Simulation summary

With HSE06, we obtain for the (11$\bar{2}$0) face of InSiO$_{3}$ (P$\bar{3}$1m, trigonal) (film 7.1 angstroms in thickness) a surface energy of 0.96 J/m2. Calculations on neutral $\mathrm{V_{Cr}}$ (site 2 of 2) in Cr$_{3}$Mn$_{3}$O$_{8}$ (C2/m, monoclinic) (calculated in a cell of 28 atoms) with r²SCANh (remark: not the ground state; doubtful) yield a calculated widest gap near the Fermi level of 0.689 eV and a calculated gap between filled and empty levels of 0.689 eV. Calculations on $\mathrm{F_{O}}$ (site 3 of 8) in NbTi$_{3}$O$_{8}$ (Cm, monoclinic) (1 in every 24 substituted) with SevenNet-0 (machine-learned potential) yield a substitution energy of 0.36 eV. Calculations on the (110) face of ScPtCu (I4mm, tetragonal) (film 9.5 angstroms in thickness) with PBEsol yield a surface energy of 1.32 J/m2. Calculations on the (100) face of Cs$_{2}$Sb (Pnma, orthorhombic) (film 16.0 angstroms in thickness) with N12 yield an electron affinity of 1.10 eV. With PBEsol, we obtain for neutral $\mathrm{V_{N}}$ (next to 1 Al) in In$_{4}$Al$_{2}$N$_{5}$As (Cm, monoclinic) (calculated in a cell of 36 atoms) a density of states within about 0.4 eV of the Fermi level of 0.144 states/eV per atom. With TM, we obtain for neutral $\mathrm{V_{Zr}}$ (14-fold site) in Zr$_{6}$NiGa$_{2}$ (P$\bar{6}$2m, hexagonal) (calculated in a cell of 27 atoms) a density of states within about 0.4 eV of the Fermi level of 1.089 states/eV per atom. Calculations on neutral $\mathrm{V_{La}}$ (next to 1 Cu and 1 O) in La$_{4}$Cu$_{2}$O (I4/mmm, tetragonal) (calculated in a cell of 35 atoms) with r²SCAN+D4 yield a density of states within about 0.4 eV of the Fermi level of 0.797 states/eV per atom. With HSE12s, we obtain for the (010) face of Zr$_{3}$Ti$_{2}$N$_{5}$ (Immm, orthorhombic) (film 6.7 angstroms in thickness) (remark: doubtful: it includes the strain energy of another functional's geometry) a surface energy of 1.45 J/m2. Calculations on SrSnS$_{2}$ (Cm, monoclinic) with PBEsol yield a volume of 25.5 Å³/atom. Calculations on neutral $\mathrm{Te_{i}}$ in BaMo$_{6}$Te$_{8}$ (R$\bar{3}$, rhombohedral) (calculated in a cell of 30 atoms) with optB88-vdW (remark: doubtful: the average over energy may be far from the value at the Fermi level itself, and can even change the other way) yield a density of states within about 0.4 eV of the Fermi level of 0.333 states/eV per atom. With r²SCAN+SOC, we obtain for the (10$\bar{1}$0) face of MgYRh (P$\bar{6}$2m, hexagonal) (film 12.5 angstroms in thickness) (remark: doubtful: it includes the strain energy of another functional's geometry) a surface energy of 1.22 J/m2. Calculations on neutral $\mathrm{V_{Sn}}$ in La$_{3}$IrNi$_{2}$Sn$_{3}$ (P31m, trigonal) (calculated in a cell of 27 atoms) with r2SCAN yield a density of states within about 0.4 eV of the Fermi level of 0.538 states/eV per atom. Calculations on hcp rubidium with LDA yield a density of states within about 0.4 eV of the Fermi level of 0.752 states/eV per atom. With r²SCAN+SOC, we obtain for neutral $\mathrm{V_{Ru}}$ (next to 1 Al and 7 Ti) in Ti$_{5}$Ru$_{6}$Al (Immm, orthorhombic) (24 atoms per supercell, pure elements as reference) (remark: doubtful: it includes the strain energy of another functional's geometry) a defect formation energy of 3.26 eV. Calculations on the (100) surface of Li2BaGeO4 (I-42m) (5.4 Å film) with HSE06 yield an ionization energy of 6.44 eV. With SOGGA, we obtain for $\mathrm{Be_{Fe}}$ in L12 Fe$_{3}$Ge (1 in every 24 substituted) (remark: doubtful) a net spin moment of the cell of 49.47 μB. With GAM, we obtain for the (001) surface of Pt3Ag2 (I4/mmm) (10.1 Å film) (remark: doubtful: it includes the strain energy of another functional's geometry) a surface energy of 0.71 J/m2. With PBEsol+DMFT, we obtain for Pd substituting for Ge in chalcopyrite CdGeAs2 (I-42d) (1 in 8) a largest lasting moment of a d shell in the paramagnet of 0.058 μB and a largest instantaneous moment of a d shell of 0.722 μB. With PBEsol, we obtain for VRh$_{3}$ (Pm$\bar{3}$m, cubic) a density of states within about 0.4 eV of the Fermi level of 0.732 states/eV per atom. With PET-OMAD-S (machine-learned potential), we obtain for the (001) face of SrAg$_{2}$Te$_{2}$ (C2/c, monoclinic) (film 6.8 angstroms in thickness) a surface energy of 0.11 J/m2. With PET-OMat-S (machine-learned potential), we obtain for Mg5Hf3 (P4/mmm) (remark: without LO-TO splitting) a top optical phonon of 236 cm-1. With PET-OMat-S (machine-learned potential), we obtain for Sc$_{4}$PdGa$_{3}$ (P4/mmm, tetragonal) a lowest optical phonon at the zone centre (negative if imaginary) of 73.56 cm⁻¹. Calculations on Mn$_{2}$Co$_{4}$AlSi (C2/m, monoclinic) with PBEsol+DMFT yield a largest lasting moment of a d shell in the paramagnet of 3.251 μB and a largest instantaneous moment of a d shell of 3.464 μB. In experiments on GaS (P63/mmc), the band gap is 2.59 eV (beta polytype, hexagonal, 77 K). With HSE06+D3(BJ), we obtain for β-GaS (P63/mmc) a calculated widest gap near the Fermi level of 2.224 eV and a calculated gap between filled and empty levels of 2.224 eV. Calculations on Y$_{3}$TaPt$_{12}$ (P4/mmm, tetragonal) with HSE06 yield a density of states within about 0.4 eV of the Fermi level of 0.374 states/eV per atom. With r2SCAN, we obtain for Fr$_{4}$Mg$_{2}$Se$_{3}$S (Cm, monoclinic) an energy of formation of -1.44 eV/atom. With AM05, we obtain for neutral $\mathrm{Rh_{Nb}}$ in NbRhPtPd (I$\bar{4}$m2, tetragonal) (calculated in a cell of 32 atoms) a density of states within about 0.4 eV of the Fermi level of 0.807 states/eV per atom. Calculations on a neutral Sc vacancy in ScHf2Pt2 (P4/mbm) (30-atom cell) with r2SCAN yield a mean outward shift of the defect site's first shell of neighbours of 0.045 Å and a largest shift of a host atom of 0.122 Å. Calculations on V$_{2}$WSi$_{6}$ (C222, orthorhombic) with r²SCAN+rVV10 (remark: doubtful: it includes the strain energy of another functional's geometry) yield an energy of formation of -0.42 eV/atom. With PBEsol, we obtain for $\mathrm{In_{Al}}$ in ScAl$_{2}$Si (P4/mmm, tetragonal) (1 in every 16 substituted) a density of states within about 0.4 eV of the Fermi level of 0.401 states/eV per atom. With MS2, we obtain for LiAl$_{4}$InS$_{4}$Se$_{4}$ (P$\bar{4}$2m, tetragonal) (remark: doubtful: it includes the strain energy of another functional's geometry) an energy of mixing from LiIn5S4Se4 and LiAl5S4Se4 in the P-42m structure of -9.031 meV/atom.